Calculated properties

1. mercury selenide (HgSe), thin (110)-oriented layer, about 9 Å thick: PBEsol electron affinity χ 4.75 eV
2. tetragonal iron telluride, nanosheet, 2 layers: LDA WF 4.42 eV [lab value: FeTe (P4/nmm): work function 4.43 eV (film, 10 layers, (001) face, UPS)]
3. ordered In0.5Ga0.5Se (P4/nbm): LDA (remark: doubtful: it includes the strain energy of another functional's geometry) excess enthalpy over a mechanical mixture of I4/mcm InSe and I4/mcm GaSe 18.06 meV/atom
4. WSSe (R3m), nanosheet, 2 layers: PBEsol (remark: doubtful) IP 5.67 eV